DFT results

According to PET-OMAD-S (machine-learned potential), orthorhombic Pt5PdGe2Si in Amm2 (at 3 GPa) has a volume of 15 Å³/atom.
According to DFT-PBE, rhombohedral Fe2Co4TlGa in R-3m has a volume of 13 Å³/atom.
According to DFT-PBEsol, tetragonal Sr2ScNbO6 in I4/m has a volume of 13 Å³/atom.
According to PET-OMat-S (machine-learned potential), orthorhombic TiMnSi2 in Pmn21 has a volume of 13 Å³/atom.
At the DFT-r2SCAN level, scheelite-type potassium tetraoxotechnetate(VII) in I41/a shows a volume of 17 Å³/atom. In experiments on it, the volume is 16.99 Å³/atom (diffraction).
According to PBE+rVV10L, tetragonal Pb2TiRuO6 in I4/m has a volume of 12 Å³/atom.
At the PET-MAD-S 1.6 (machine-learned potential) level, Cr2MoO9 in P4/mmm (at 2.5 GPa) shows a volume of 12 Å³/atom.
According to DFT-PBE, orthorhombic AlNbO4 (aluminum orthoniobate) in Imm2 (+2% biaxial strain in the (001) plane) has a volume of 17 Å³/atom.
According to DFT-PBE, tetragonal InAuSe in P4/mmm has a volume of 29 Å³/atom.
At the DFT-r2SCAN level, rhombohedral SbBPAs in R3m shows a volume of 22 Å³/atom.
At the DFT-PBE level, WO3 in P4/nmm shows a volume of 14 Å³/atom. In the lab, it shows a volume of 13.83 Å³/atom (diffraction).
At the DFT-PBE level, B1 lithium chloride shows a volume of 17 Å³/atom. As measured, it has a volume of 17.00 Å³/atom (diffraction).
At the Stillinger-Weber (force field) level, trigonal ordered Hg0.5Zn0.5S in P3m1 (-2% uniaxial strain along [11-20]) shows a volume of 22 Å³/atom.
At the DFT-PBE level, hexagonal Rb5AuSe3 in P-62m shows a volume of 43 Å³/atom.
At the MACE-MPA-0 (machine-learned potential) level, tetragonal PbTi2HfO6 in P4/mmm shows a volume of 12 Å³/atom.
According to MACE-MPA-0 (machine-learned potential), monoclinic InAl3NAs3 in Cm has a volume of 21 Å³/atom.
According to GFN1-xTB (tight binding), SnSi3Ge4 in Amm2 (-2% biaxial strain in the (001) plane) has a volume of 24 Å³/atom.
According to DFT-PBEsol, trigonal ordered In0.5Ga0.5Sb in P3m1 has a volume of 32 Å³/atom.
At the PET-OMat-S (machine-learned potential) level, orthorhombic Mn2FeCo in Immm (+2.4% biaxial strain in the (001) plane) shows a volume of 12 Å³/atom.
According to r2SCAN+rVV10, hexagonal NbWTe4 in P-6m2 has a volume of 26 Å³/atom.
According to RPBE, fluorite-type AuGa2 has a volume of 21 Å³/atom. In experiments on it, the volume is 18.57 Å³/atom (diffraction).
At the DFT-PBE level, rhombohedral ordered Mg0.5Hg0.25Zn0.25Te in R3m shows a volume of 34 Å³/atom.
According to DFT (LDA), monoclinic Hf2W2N5 in C2/m has a volume of 11 Å³/atom.
At the DFT-r2SCAN level, rhombohedral NaHF2 (sodium acid fluoride) in R-3m shows a volume of 11 Å³/atom. When it is measured, the volume is 11.98 Å³/atom (diffraction).